DFT results

Formula  Symmetry  Case  Method  Remark  Result  expt.
monoclinic hafnia  -  (001) face, 10.6 Å slab  r²SCAN  -  CBM depth below vacuum 2.8 eV  HfO2 (phase not stated): electron affinity = 2.7 eV
HfNbSnS₆  P3m1  neutral V_S defect (site 1 of 6), relative to the pure elements, supercell of 36 atoms  r²SCAN  doubtful: it includes the strain energy of another functional's geometry  defect formation energy 1.8 eV  -
zinc silicon nitride  R3m  (112̄0) face, 9.3 Å slab  GGA-PBE  -  surface formation energy 0.9 J/m2  -
In₅PAs₃Sb  R3m  -  GGA-PBEsol  -  lattice parameter a 4.337 Å; unit-cell parameter c 53.22 Å; calculated density 5.468 g/cc; mean NN distance 2.628 Å; min. internuclear distance 2.555 Å  -
ordered In₀.₅Ga₀.₅P  P3m1  (112̄0) face, 8.0 Å slab  PBE+D3  doubtful: it includes the strain energy of another functional's geometry  surface formation energy 0.7 J/m2  -
cubic BAs  F-43m  -  GGA-PBE  -  static dielectric constant 10  -
rock-salt AgBr  Fm-3m  -  r²SCAN  -  mean atomic volume 24 Å³ per atom  volume = 24.07 Å³/atom (diffraction)
NaAlTe2  Amm2  neutral Al-on-Na antisite, 36-atom cell, from the pure elements  LDA  doubtful: it includes the strain energy of another functional's geometry  defect formation energy 0.4 eV  -
BaRuNiAs₂  I4̄m2  neutral V_Ba defect, relative to the pure elements, supercell of 25 atoms  MACE-MPA-0 (machine-learned potential)  -  defect formation energy 2.4 eV  -
sinoite (disilicon dinitride oxide)  -  (010) face, 8.3 Å slab  GGA-PBE  -  surface formation energy 2.0 J/m2  -
ordered MoS₀.₅Se₁.₅  Pmn2₁  2D sheet, 1 ML  r2SCAN+rVV10  doubtful: it includes the strain energy of another functional's geometry  ΔE_f -0.8 eV per atom  -
BiBr3  C2/m  sheet, 1 layer  rev-vdW-DF2  -  effective mass of electrons 0.49 m_e  -
gallium selenide  -  neutral V_Ga defect in a sheet, 36-atom simulation cell, Se-rich chemical potentials  SevenNet-l3i5 (machine-learned potential)  -  defect formation energy 1.0 eV  -
HfZrNbN₃  Imm2  (010) face, 6.8 Å slab  GGA-PBE  -  E_vac − E_F 2.4 eV  -
Li₈BC₇  P1̄  dopant pair: middle  PBE0@PBE  -  calculated largest spacing between adjacent energy levels near the Fermi level 3.884 eV; calculated E_LUMO − E_HOMO 3.884 eV  -
In₃P₂As  P3m1  (112̄0) face, 4.3 Å slab  GGA-PBE  -  E_vac − E_VBM 5.3 eV  -